compound & symmetry & system & experimental value & functional & remark & result \\
\hline
monoclinic CuBS2 & P21/c & - & - & DFT (PBE) & - & volume per atom 15.0 Å³ per atom \\
cubic U4Tc7Si6 & Im-3m & - & - & DFT (r2SCAN) & - & volume per atom 16.2 Å³ per atom \\
tetragonal RbOH·2H2O & P4mm & - & - & r2SCAN+rVV10 & - & mass per unit volume 2.69 g/cc; energy relative to the most stable decomposition products -16 meV atom⁻¹; E_coh per atom 3.60 eV per atom \\
trigonal LiZr2P2N & P-3m1 & - & - & DFT (r2SCAN) & - & volume per atom 16.2 Å³ per atom \\
monoclinic PaPtGe & Cm & no spin & - & DFT (r2SCAN) & - & formation enthalpy -0.97 eV per atom \\
orthorhombic LiCuS & Fddd & - & - & DFT (r2SCAN) & - & net magnetic moment μ 0.00 μB/atom \\
orthorhombic Ca4SnSBr2 & Cccm & - & - & hybrid DFT (HSE06) & - & calculated smallest valence-to-conduction band separation at the same k-point 0.69 eV \\
Dy2Ni3B6 & Cmmm & - & - & DFT (PBE) & - & shear modulus G 136 GPa; Young's modulus (Y) 329 GPa \\
monoclinic SrTi(PO4)2 & C2/m & - & SrTi(PO4)2 (C2/c): density = 3.492 g/cm³ (single crystal, 298 K, X-ray density, single-crystal X-ray diffraction) & DFT (r2SCAN) & - & mass per unit volume 3.48 g/cc; energy relative to the most stable decomposition products -7 meV atom⁻¹; E_coh per atom 5.95 eV per atom \\
Mg9S8F2 & R-3m & - & - & DFT (PBE) & - & calculated VBM–CBM gap 2.90 eV \\
triclinic Tm2Ge(TeO6)(TeO3)2 & P1 & no spin & - & r2SCAN+rVV10 & - & formation enthalpy -2.05 eV per atom \\
cubic Na2MnAlH6 & Fm-3m & - & - & DFT (r2SCAN) & the magnetic order is undecided & net magnetic moment μ 0.43 μB/atom \\
monoclinic Cs3As7 & P21/m & - & - & DFT (PBEsol) & - & calculated VBM–CBM gap 1.34 eV \\
monoclinic Ag4Mg2Ni3O8 & P2/m & - & - & DFT (r2SCAN) & the magnetic order is undecided & maximum on-site magnetic moment 1.52 μB; saturation magnetisation μ_0M_s 0.11 T; magnitude of the spin polarisation P at the Fermi energy 70 %; E(lowest non-FM order) − E(FM) 1 meV per magnetic atom \\
triclinic CsPdF5 & P1 & no spin & - & r2SCAN+rVV10 & - & mass per unit volume 4.74 g/cc; E_coh per atom 3.44 eV per atom \\
YbNiAl2 & Cmcm & - & - & DFT (PBEsol) & - & energy to promote an f electron to empty band states (Hubbard-I limit) 5.9 eV \\
tetragonal TaSiO4 & I41/amd & - & - & DFT (r2SCAN) & - & volume per atom 10.6 Å³ per atom \\
cubic MgWO4 & F-43m & - & MgWO4 (wolframite, P2/c): band gap = 4.06 eV (direct, optical absorption) & hybrid DFT (HSE06) & - & calculated VBM–CBM gap 6.65 eV \\
monoclinic RbAlSi3O8 & Cc & - & - & DFT (r2SCAN) & - & net magnetic moment μ 0.00 μB/atom \\
rhombohedral Sc2Pt6Al7 & R-3 & - & - & the learned potential PET-MAD, at its own relaxed structure and not DFT's & - & equilibrium volume predicted by a machine-learned interatomic potential 17.09 Å³ per atom; ML-potential energy of formation for structures optimised with the same potential -1.095 eV per atom; MLIP energy above competing phases (MLIP-relaxed structures) 67 meV atom⁻¹ \\
orthorhombic EuDyCuS3 & Pnma & - & - & DFT (r2SCAN) & - & formation enthalpy -1.95 eV per atom \\
monoclinic Ni3RhGe3Sb & Pm & - & - & DFT (r2SCAN) & - & calculated VBM–CBM gap 0.00 eV \\
tetragonal ScRhIrSi2 & P4/nmm & - & - & DFT (r2SCAN) & - & net magnetic moment μ 0.00 μB/atom \\
orthorhombic ScOs3B4 & Pmmn & - & - & DFT (r2SCAN) & - & net magnetic moment μ 0.00 μB/atom \\
CaCl2 & Fm-3m & - & CaCl2 (Pnnm): band gap = 10.5 eV (single crystal, XPS and quantum yield) & hybrid DFT (HSE06) & - & calculated VBM–CBM gap 6.29 eV \\
monoclinic LuTi2Se4 & C2/m & j: 0.5, double counting: fixed, kelvin: 600 & - & PBEsol+DMFT at 600 K with J = 0.5 eV and a fixed double counting & - & DMFT magnetic-ion character of the band-edge states (lesser of the two edge values, 0 if there is no gap or a broad band defines it) 0.0 % \\
orthorhombic SrO & Imm2 & - & SrO (Fm-3m): band gap = 5.8 eV & DFT (r2SCAN) & - & calculated VBM–CBM gap 0.00 eV \\
cubic ReO3 & - & - & - & DFT (r2SCAN) & - & net magnetic moment μ 0.00 μB/atom \\
monoclinic Mn2Fe6O11 & C2/m & - & - & DFT (r2SCAN) & - & formation enthalpy -1.70 eV per atom \\
orthorhombic NiPdPt2O6 & Cmmm & - & - & DFT (r2SCAN) & - & mass per unit volume 9.77 g/cc; energy relative to the most stable decomposition products -8 meV atom⁻¹; E_coh per atom 4.46 eV per atom \\
tetragonal CaLu4ON4 & I4/mmm & - & - & DFT (r2SCAN) & - & bulk modulus B_0 169 GPa \\
PbF4 & I4/mmm & - & volume = 14.48 Å³/atom (diffraction) & r2SCANh & - & volume per atom 14.5 Å³ per atom \\